How well do first-principles methods describe K2Na3SiP3 (Pnma)?

Volume
- calculated, HSE06+D3: 23.47 Å³/atom
- calculated, DFT-r2SCAN: 25.35 Å³/atom
- calculated, r²SCAN+rVV10: 24.94 Å³/atom
- lab: 25.05 Å³/atom (diffraction)